## BaBe2N2 in I4/mcm, #140
evGW0 from r²SCAN results
evGW0 direct band gap: 2.94 eV

## HfZn2Ge(110) surface in P4/mmm, #123
DFT-r2SCAN results
work function φ: 3.99 eV

## thortveitite-type scandium pyrogermanate
DD-RSH-CAM with spin-orbit coupling results
calculated energy gap: 8.03 eV

## Fe3Co3Si2 in Pmmm
DFT-r2SCAN results
average formation energy E_f for a vacancy set: 1.11 eV

## M-fergusonite lutetium niobate, Ga interstitial (Ga_i)
the study of a defect (r²SCAN, against HSE06's band edges) results
formation energy of the defect with the Fermi level at mid-gap, under growth conditions that favour it: 1.09 eV
ΔEf of the interstitial (EF at mid-gap, μ of the pure element): 1.09 eV

## LaCuTeS in P2_1/c, #14
DFT-HSE06 results
calculated direct band gap: 1.06 eV
calculated E_gap with SO coupling: 0.86 eV

## BaPb2O2Te in P2_1/m, #11
DFT-HSE06 results
calculated energy gap: 2.18 eV

## Zn3BeSe4 in P-43m, #215
DFT (LDA) results
formation energy per atom: -0.69 eV/atom

## Zn8TiSn15O40 in Cm, #8
r²SCANh results
net magnetic moment μ: 0.00 μB per atom

## Zr2Se3S3 in Pm, #6
HSE06+D3 results
calculated energy gap: 1.10 eV

## lithium metavanadate in P2_1/c, #14
r²SCAN+rVV10 results
depth of the in-gap state of the self-trapped hole: 2.27 eV
self-trapping energy of the hole polaron: 0.874 eV

## Ti35Ta in P-6m2, #187, non-spin-polarized
DFT-r2SCAN results
formation energy per atom: 0.03 eV/atom

## β-Ba3Y(BO3)3
DFT-r2SCAN results
V/N: 14.4 Å3/atom
experiment: Ba3Y(BO3)3 (P63cm): volume = 14.08 Å³/atom (diffraction)

## Y3Pd4Al7(20-3) surface in C2/m, #12
r²SCAN+rVV10 results
surface formation energy: 1.60 J/m2

## TaFePt2 in I4/mmm, #139
DFT-r2SCAN results
calculated energy gap: 0.00 eV

## Cu3Au-type Pt3Pb(211) surface
DFT-r2SCAN results
surface formation energy: 1.21 J/m2

## AgC3O3N2H3S in P2_1/c, #14
r²SCAN+D4 results
net magnetic moment μ: 0.00 μB per atom

## (H3O)2HfF6 in P-3m1, #164
DFT-HSE06 results
calculated energy gap: 9.42 eV

## Zn18NbW17N36 in P-6m2, #187
DFT-r2SCAN results
V/N: 9.9 Å3/atom

## Ni3Ga7 in Im-3m, (111) surface, slab: large
DFT-r2SCAN results
adsorption energy E_ads of H at the r2SCAN level: -0.21 eV

## scheelite samarium vanadate
G0W0@r²SCAN results
remark: 4f levels left out
calculated minimum direct gap minus fundamental gap from G0W0, excluding exciton binding: 0.02 eV

## CaMo2O4 in I-4m2
DFT-HSE06 results
largest atom-resolved magnetic moment: 1.45 μB
μ0M: 0.00 T

## Pt2GaSi2 in P6_3/mmc, #194, neutral Ga monovacancy (V_Ga)
DFT-r2SCAN results
change in total cell magnetization due to one vacancy: 0.00 μB

## Ti3Cu2 in P4/nmm
DFT-r2SCAN results
formation energy per atom: -0.11 eV/atom

## V16Se15Br in Cm
DFT-r2SCAN results
formation energy per atom: -0.99 eV/atom

## HfSn6Te8 in R-3, #148
r²SCAN+rVV10 results
formation energy per atom: -0.32 eV/atom

## LiAs in P21/c
DFT-r2SCAN results
lowest energy change on exchanging the positions of two dissimilar atoms: 1.81 eV

## Hf3ZrC2 in R-3m
r²SCAN+rVV10 results
bulk modulus B0: 151 GPa

## MnFe3Al4 in P4/mmm, #123
DFT-r2SCAN results
bulk modulus B0: 130 GPa

## BiSbTe3 in R3m
DFT-HSE06 results
calculated direct band gap: 0.69 eV
calculated E_gap with SO coupling: 0.05 eV

## NaBaScSi2O7 in P2_1/m, #11
r²SCAN+rVV10 results
shear modulus: 50 GPa
modulus of elasticity in tension: 129 GPa

## SrPd3O4 in Pm-3n, #223, neutral O monovacancy (V_O)
DFT-r2SCAN results
change in total cell magnetization due to one vacancy: 0.00 μB